Computed values

AlGa2In4P7 (Cm, #8)
functional: HSE
theoretical largest energy gap near the Fermi level: 1.915 eV
theoretical HOMO-LUMO gap: 1.915 eV

Co2CuAs2O8 (P-1, #2), Sb substitutional on As, 1 of 8 replaced
functional: HSE
remark: doubtful
theoretical largest energy gap near the Fermi level: 2.666 eV

CuYSrSeTe2 (Cmcm, #63)
functional: r²SCAN
theoretical largest energy gap near the Fermi level: 0.957 eV
theoretical HOMO-LUMO gap: 0.957 eV

Ga2SeTe2 (Cc, #9), As substitutional on Se, 1 of 6 replaced
functional: DD-r2SCANH
theoretical largest energy gap near the Fermi level: 1.345 eV
theoretical HOMO-LUMO gap: 1.345 eV
net μ_spin per cell: 1 μ_B
largest on-site spin moment: 0.433 μ_B
lab value: undoped Ga2SeTe2 (defect zincblende with ordered vacancy planes, F-43m): band gap 1.22 eV (optical transmission and reflectance)

β-ZnP2 (P21/c, #14), Al substitutional on Zn (site 1 of 2), 1 of 8 replaced
functional: LDA
theoretical largest energy gap near the Fermi level: 0.587 eV
theoretical HOMO-LUMO gap: 0.000 eV
lab value: undoped ZnP2 (beta, monoclinic, P21/c): band gap 1.6 eV (exciton optical spectroscopy)

SiO2 (I-42d, #122), Pt substitutional on Si, 1 of 16 replaced
functional: SCAN0
remark: doubtful
theoretical largest energy gap near the Fermi level: 3.470 eV
lab value: undoped SiO2 (amorphous): band gap 8.9 eV (approximate)

HgZn5Se6 (P1), neutral Se vacancy (site 3 of 6), 24-atom cell
functional: GGA-PBEsol
theoretical largest energy gap near the Fermi level: 0.932 eV
theoretical HOMO-LUMO gap: 0.932 eV

InGa6As7 (Cm)
functional: r2SCAN+D4
theoretical largest energy gap near the Fermi level: 0.489 eV
theoretical HOMO-LUMO gap: 0.489 eV

Al2BiLaO6 (R3, #146)
functional: SOGGA11-X
theoretical largest energy gap near the Fermi level: 6.574 eV
theoretical HOMO-LUMO gap: 6.574 eV

TiNaKF6 (P312, #149), neutral F vacancy, 27-atom host supercell
functional: HSE03
theoretical largest energy gap near the Fermi level: 5.374 eV
theoretical HOMO-LUMO gap: 0.541 eV
net μ_spin per cell: 1 μ_B
largest on-site spin moment: 0.744 μ_B

IrBaSbO6 (P312, #149), neutral interstitial H atom, 27-atom host supercell
functional: GGA-PBEsol
theoretical largest energy gap near the Fermi level: 1.441 eV
theoretical HOMO-LUMO gap: 0.000 eV

ordered CdS0.375Se0.625 (P3m1, #156), As substitutional on Se (site 2 of 5), 1 of 15 replaced
functional: DD-PBE0
remark: doubtful: differences from other cells or methods may come from unequal k-meshes, smearings or other settings
theoretical largest energy gap near the Fermi level: 0.857 eV

AgGaTe2 (I-42d), Co substituting for Ag, 1 in 10
functional: DSH
remark: doubtful: the k-mesh, or the interpolation on it, may be too coarse
theoretical largest energy gap near the Fermi level: 1.078 eV
net μ_spin per cell: 4 μ_B
largest on-site spin moment: 2.770 μ_B
lab value: undoped AgGaTe2 (chalcopyrite, I-42d): band gap 1.35 eV

YNa2KCl6 (R3, #146), neutral antisite Y on the Na sublattice (site 2 of 2), 30-atom host supercell
functional: GGA-PBEsol
theoretical largest energy gap near the Fermi level: 4.652 eV
theoretical HOMO-LUMO gap: 0.252 eV

HgCd7S7Se (Cm, #8), neutral S vacancy (site 4 of 5), 32-atom host supercell
functional: RS-DDH
theoretical largest energy gap near the Fermi level: 2.299 eV
theoretical HOMO-LUMO gap: 2.299 eV

RbAgPtF6 (P312)
functional: HSE
theoretical largest energy gap near the Fermi level: 4.254 eV
theoretical HOMO-LUMO gap: 4.254 eV

HgGeF6 (R-3, #148), Cl substitutional on F, 1 of 24 replaced
functional: HSE
theoretical largest energy gap near the Fermi level: 3.983 eV
theoretical HOMO-LUMO gap: 3.983 eV

AlIn2P3 (C2221, #20)
functional: r2SCAN+rVV10
theoretical largest energy gap near the Fermi level: 1.844 eV
theoretical HOMO-LUMO gap: 1.844 eV

wurtz-stannite CdCu2SiSe4, B substitutional on Si, 1 of 4 replaced
functional: r²SCAN
theoretical largest energy gap near the Fermi level: 0.955 eV
theoretical HOMO-LUMO gap: 0.000 eV

Ga2BP3 (P3m1, #156), neutral P vacancy (next to 1 B), 24-atom host supercell
functional: HSE
theoretical largest energy gap near the Fermi level: 0.508 eV
theoretical HOMO-LUMO gap: 0.000 eV

Zn2RbBO3Br2 (R32, #155)
functional: DD-RSH-CAM
theoretical largest energy gap near the Fermi level: 7.615 eV
theoretical HOMO-LUMO gap: 7.615 eV
lab value: optical gap 5.79 eV (UV absorption edge)

scheelite-type CaMoO4 (I41/a)
functional: B1WC
theoretical largest energy gap near the Fermi level: 4.772 eV
theoretical HOMO-LUMO gap: 4.772 eV
lab value: band gap 3.79 eV (tetragonal scheelite, powder, UV-vis diffuse reflectance)

Ag2CaSrAs2 (P-3m1, #164)
functional: HISS
theoretical largest energy gap near the Fermi level: 0.707 eV
theoretical HOMO-LUMO gap: 0.707 eV

Al2BP2As (P3m1)
functional: GW (G0W0@PBE)
theoretical largest energy gap near the Fermi level: 1.738 eV
theoretical HOMO-LUMO gap: 1.738 eV